DFT results

With PET-OMat-S (machine-learned potential), we obtain for TaNbCN [R3m] ((10-10)-plane biaxial strain: +1%) an average volume per atom of 11.4 Å3/atom. Calculations on SnGeTe2 [P4/mmm] (-1% biaxial strain in the (100) plane) with PET-OMat-S (machine-learned potential) yield an average volume per atom of 29.7 Å3/atom. Calculations on orthorhombic platinum monosilicide [Pnma] (+1% uniaxial strain parallel to [100]) with PBE yield an average volume per atom of 15.4 Å3/atom. As measured, unstrained PtSi (Pnma) has a volume of 14.95 Å³/atom (diffraction). With r²SCAN, we obtain for KScNb2O6 [Amm2] an average volume per atom of 13.0 Å3/atom. With PBE, we obtain for Nb5N6 [P63/mcm] an average volume per atom of 11.2 Å3/atom. Experiment gives Nb5N6 (P63/mcm) a volume of 11.02 Å³/atom (diffraction). Calculations on LiAgClBr [P4/mmm] with MACE-MPA-0 (machine-learned potential) yield an average volume per atom of 22.2 Å3/atom. With PBE, we obtain for ZrNiSi2 [Pmn21] ((001)-plane biaxial strain: -1.6%) an average volume per atom of 14.2 Å3/atom. Calculations on L12 TiPt3 ((001)-plane biaxial strain: +1.2%) with MACE-MPA-0 (machine-learned potential) yield an average volume per atom of 15.5 Å3/atom. In experiments on unstrained TiPt3 (Pm-3m), the volume is 14.80 Å³/atom (diffraction). With MACE-MPA-0 (machine-learned potential), we obtain for PbHgTe2 [P-4m2] an average volume per atom of 43.3 Å3/atom. Calculations on ScIr6AsP3 [P-6] with MACE-MPA-0 (machine-learned potential) yield an average volume per atom of 15.1 Å3/atom. Calculations on CrTaC2 [P4/mmm] with PET-OMat-S (machine-learned potential) yield an average volume per atom of 10.3 Å3/atom. Calculations on Hf2Nb2CN3 [Pm] with PET-OMat-S (machine-learned potential) yield an average volume per atom of 11.6 Å3/atom.